compound, space group, system, method, remark, result, experiment
SnIn2MgO6, R3, "neutral Va_Sn, 40-atom cell", r²SCAN, -, mean outward NN displacement Δr around the defect 0.226 Å; displacement d_max of the most displaced host atom 0.262 Å, -
Rh2PrSi2, I4/mmm, -, GGA-PBEsol, -, lattice parameter a 4.049 Å; unit cell dimension c 10.02 Å; density ρ 8.149 g/cm3; average nearest-neighbor distance 2.537 Å; shortest interatomic distance 2.392 Å, "a = 4.079, c = 10.138 Å (ThCr2Si2-type body-centred tetragonal, single crystal, powder x-ray diffraction)"
Sn6In5(110), C2/m, 10.8 Å film, DFT-LDA, -, DOS within ~0.2 eV of EF 0.441 states/eV per atom, -
Rh5Ti4Mg(110), P4/mmm, 4.4 Å film, PET-OMat-S (machine-learned potential), -, specific surface energy 1.56 J/m2, -
ordered GaAs0.8Sb0.2, I-4m2, -, SevenNet-0 (machine-learned potential), -, volume per atom 24.9 Å3/atom, -
CdK2SbH(010), P2_1/m, 4.8 Å film, GGA-PBEsol, -, specific surface energy 0.31 J/m2, -
marcasite-type NiSe2, Pnnm, "(001) surface, 7.3 Å film", r²SCAN, -, work function 4.95 eV, -
ZrTi2SnS8, P2/m, "Nb substituting for Sn, 1 in 4", HSE06+D3(BJ), doubtful: it includes the strain energy of another functional's geometry, substitution energy -1.81 eV, -
Al2Ga5In3P6As4, C2, -, PET-OMAD-S (machine-learned potential), -, heat of formation -0.32 eV per atom, -
NiRh4, Immm, -, GGA-PBEsol, without LO-TO splitting, highest phonon wavenumber at q = 0 (without LO–TO splitting) 233 cm-1, -
CdTlRbSe2, C2/m, "P_Se (3-fold site), 1 in 12", DFT-LDA, doubtful: it includes the strain energy of another functional's geometry, substitution energy 2.11 eV, -
Cu3CaS3, R-3, "neutral S_i, 28-atom cell, from the pure elements", r²SCAN, -, ΔEf 1.34 eV, -
GaY2Te, R-3m, -, GGA-PBEsol, -, lattice parameter a 4.038 Å; unit cell dimension c 22.44 Å; density ρ 5.898 g/cm3; average nearest-neighbor distance 2.958 Å; shortest interatomic distance 2.926 Å, -
ordered PdSe0.25S1.75, R3, -, GGA-PBEsol, -, computed energy band gap 0.00 eV, -
Ta2WV2C5, R3m, "neutral W_Ta (site 1 of 2), 40-atom cell", GGA-PBEsol, "doubtful: the cells may differ in a second way, such as a distortion that only some of them made, so their differences needn't come from the stated change", DOS within ~0.4 eV of EF 0.458 states/eV per atom, -
enargite-type Cu3SbS4, -, "Ge_S (site 3 of 3), 1 in 16", HSE, -, DOS within ~0.4 eV of EF 0.119 states/eV per atom, -